{"formula": "SbTe4", "sg": "P4/mcc, #124", "xc": "DFT-PBE", "remark": "without LO-TO splitting", "highest zone-center phonon frequency [cm⁻¹]": 153}
{"formula": "MoReS4", "sg": "Cm", "xc": "DFT-PBE", "remark": "doubtful: it includes the strain energy of another functional's geometry", "formation energy [eV per atom]": -0.60}
{"formula": "AgLiSe", "sg": "P4/mmm, #123", "xc": "DFT-PBEsol", "density of states within about 0.2 eV of the Fermi level [states/eV per atom]": 0.177, "mean Fermi velocity [10⁵ m/s]": 4.966, "elastic constant C11 [GPa]": 38.32, "elastic constant C12 [GPa]": 18.07, "elastic constant C13 [GPa]": 15.63, "elastic constant C33 [GPa]": 195.6}
{"formula": "Föppl-structure dilithium peroxide", "case": "+1% [11-20] uniaxial strain", "experimental value": "unstrained LiO (P63/mmc): volume = 8.47 Å³/atom (diffraction)", "xc": "DFT-PBEsol", "volume [Å³ per atom]": 8.0}
{"formula": "InSb (indium monoantimonide)", "sg": "Pmmn, #59", "case": "-2% [010] uniaxial strain", "xc": "DFT-PBE", "remark": "doubtful", "energy relative to the unstrained cell [meV/atom]": 1.890}
{"formula": "Ca2TiZrO6", "sg": "P4/mmm", "xc": "DFT-r2SCAN", "volume [Å³ per atom]": 12.7}
{"formula": "Cd4HgSe2Te3", "sg": "Imm2, #44", "case": "(100) biaxial strain, ε = -1%", "xc": "DFT-PBEsol", "longest distance from Hg to its first shell of neighbours [Å]": 2.799, "strain normal to the (100) plane [%]": 0.985}
{"formula": "InGaAlP3", "sg": "Imm2, #44", "xc": "DFT-r2SCAN", "hole mass (harmonic mean over directions) [m_e]": 0.266}
{"formula": "NbVO4", "sg": "Cmmm", "case": "+0.75% biaxial strain in the (001) plane", "xc": "DFT-PBEsol", "remark": "not the ground state", "volume [Å³ per atom]": 10.8}
{"formula": "ZrMoTi2O8", "sg": "C222, #21", "xc": "DFT-PBE", "remark": "doubtful", "largest spin moment on one atom [μB]": 1.309}
{"formula": "B1 hafnium(IV) carbide", "case": "+3% (110) biaxial strain, out-of-plane dimension fixed", "xc": "DFT-PBE", "mean distance to the nearest neighbour [Å]": 2.364, "shortest distance from Hf to its first shell of neighbours [Å]": 2.364, "longest distance from Hf to its first shell of neighbours [Å]": 2.398}
{"formula": "Si5Ge2CSn2", "sg": "Imm2", "case": "at 6 GPa", "xc": "DFT-PBEsol", "volume [Å³ per atom]": 19.5}
{"formula": "Cr4MoN5", "sg": "R-3m, #166", "xc": "DFT-PBEsol", "remark": "doubtful: it includes the strain energy of another functional's geometry", "formation energy [eV per atom]": -0.67}
{"formula": "SnSi3", "sg": "R3m, #160", "case": "-3% [0001] uniaxial strain", "xc": "DFT-PBEsol", "energy relative to the unstrained cell [meV/atom]": 9.493, "uniaxial stress, positive in tension [GPa]": -4.315}
{"formula": "Rh2Co4Ni", "sg": "Imm2, #44", "case": "(100) biaxial strain, ε = -1.6%", "xc": "DFT-PBE", "density of states within about 0.2 eV of the Fermi level [states/eV per atom]": 1.318, "spin polarisation near the Fermi level [%]": -32.48, "largest spin moment on one atom [μB]": 1.799, "energy relative to the unstrained cell [meV/atom]": 8.035, "mean in-plane stress, positive in tension [GPa]": -6.835}
{"formula": "CoSbS (cobalt sulfoantimonide)", "sg": "P2_13, #198", "xc": "DFT-r2SCAN", "remark": "without LO-TO splitting", "highest zone-center phonon frequency [cm⁻¹]": 355}